Calculated properties

Hf2KO6Sc [Amm2], pressure: 8 GPa; DFT (PBEsol) (remark: doubtful); electron effective mass m*: 1.98 mₑ
NbO5Ta [Pmn2_1], +1% strain applied along the [001] axis; DFT (PBE); calculated band gap: 2.2 eV
CsCl-type TlBr [Pm-3m]; DFT (PBEsol); ρ: 7.914 g/cm^3; ⟨dNN⟩: 3.384 Å; cell length a: 3.907 Å; Br-site bond length averaged over the 8 nearest neighbours: 3.384 Å [observed: density = 7.54 g/cm³, a = 3.97 Å (CsCl type, 298 K)]
GeSi3 [P-4m2], -1% isotropic strain within the (100) plane; PET-MAD-S 1.6 (machine-learned potential) (remark: without LO-TO splitting); ω_max(Γ): 502 cm-1 [observed: Si0.75Ge0.25 (diamond-type random alloy, Fd-3m): highest zone-centre phonon = 502 cm⁻¹ (film, 300 K, Raman scattering)]
CaO6Ru2Sr [P4/mmm], pressure: 12 GPa; revPBE; spin polarization near EF: 4.87 %
C2HfZr [P4/mmm], -3.6% strain applied along the [001] axis; PET-MAD-S 1.6 (machine-learned potential); elastic strain energy: 25.65 meV atom⁻¹; applied uniaxial stress (σ > 0 for tension): -18.74 GPa
As2B5NP2 [R3m]; DFT (PBE); cell length a: 3.203 Å; c-axis length: 38.94 Å; ρ: 4.029 g/cm^3; ⟨dNN⟩: 1.882 Å
Al2SSe, 2D slab, in-plane εxx = εyy = +1.5%; r²SCAN+D4; E_vac − E_CBM: 3.9 eV
Al2GaInSe6 [P-3m1]; r2SCAN meta-GGA; calculated band gap: 0.0 eV
HfSi4Ti3 [Pmmm]; WC; DOS near EF (about ±0.2 eV): 0.548 states/eV per atom
InNa3Se2 [Pmmm], pressure: 1 GPa; DFT-LDA (remark: doubtful: the k-mesh, or the interpolation on it, may be too coarse); cell volume per atom: 28 Å^3/atom
zinc-blende CdTe [F-43m], -1% biaxial strain in the (111) plane; B3LYP; calculated direct band gap: 1.677 eV [observed: unstrained CdTe (cubic, F-43m): band gap = 1.44 eV (direct)]
baddeleyite (O2Zr); rigid-ion Morse (force field); E − E_fluorite: -12.63 meV atom⁻¹
fluorite-type IrO2; SevenNet-0 (machine-learned potential) (remark: doubtful: the cell is unstable against strain in DFT); longitudinal sound velocity vl (polycrystalline): 5.774 km s⁻¹; vt (polycrystal): 2.512 km s⁻¹; Debye characteristic temperature from elastic data: 391.6 K
NbO4Sc [P-4m2], pressure: 12 GPa; DFT (PBEsol); calculated band gap: 1.8 eV [observed: NbO4Sc (monoclinic wolframite-type, P2/c) at ambient pressure: band gap = 4.8 eV (powder, UV-vis diffuse reflectance)]
PdSe [P6_3/mmc]; DFT (PBEsol); cell volume per atom: 18 Å^3/atom [observed: PdSe (P42/mbc): volume = 19.50 Å³/atom (153 K, diffraction)]
AuInS2 [P3m1]; MACE-MPA-0 (machine-learned potential) (remark: without LO-TO splitting); ω_max(Γ): 271 cm-1
Al3As2Sb [P3m1]; DFT (PBEsol); B0: 64 GPa
rock-salt TiC [Fm-3m], at 8 GPa; GFN1-xTB (tight binding); cell volume per atom: 10 Å^3/atom [observed: TiC (Fm-3m) at ambient pressure: volume = 10.13 Å³/atom (diffraction)]
FeIn2MnO6 [P-6m2]; DFT (PBE); magnetization M: 0.9 Bohr magnetons per atom
cubic SrTiO3 [Pm-3m]; rev-vdW-DF2; cell volume per atom: 12 Å^3/atom [observed: volume = 11.85 Å³/atom (diffraction)]
Mn2Th [P6_3/mmc], without spin polarization; r2SCAN meta-GGA; DOS near EF (about ±0.4 eV): 1.788 states/eV per atom
Cu2TaNbO6 [R3]; RPBE; cell volume per atom: 12 Å^3/atom
CdS [P63/mmc], at 3 GPa; PW91 (remark: doubtful: it includes the strain energy of another functional's geometry); enthalpy relative to the wurtzite phase: 54.36 meV atom⁻¹
AsGa3In4P6 [Cm]; r2SCAN meta-GGA; calculated band gap: 1.2 eV
HfO6Pb2Sn [P4/mmm]; r2SCAN meta-GGA; cell length a: 4.110 Å; c-axis length: 8.159 Å; ρ: 9.729 g/cm^3; ⟨dNN⟩: 2.211 Å; minimum first-shell coordination distance d_min of Hf: 2.054 Å; longest Hf–neighbour distance in the first coordination sphere: 2.055 Å
As3O14PSi2 [P1], +1% isotropic strain within the (001) plane; RPBE; directionally averaged hole effective mass (harmonic mean): 2.411 mₑ
CuAu-I ordered As2GaIn [P-4m2], +0.75% isotropic strain within the (001) plane; PET-MAD-S 1.6 (machine-learned potential) (remark: without LO-TO splitting); ω_max(Γ): 237 cm-1
Co2GePd2Si5 [P4mm]; r2SCAN meta-GGA; heat of formation: 0.0 eV/atom
SiGe3C4 [P-43m], +3% biaxial strain in the (111) plane; GW (G₀W₀@PBE); calculated band gap: 2.2 eV
HgPbSSe [P6_3mc]; DFT-LDA; cell volume per atom: 27 Å^3/atom
Ba2O6RuTi [P4/mmm]; SevenNet-l3i5 (machine-learned potential) (remark: without LO-TO splitting); ω_max(Γ): 587 cm-1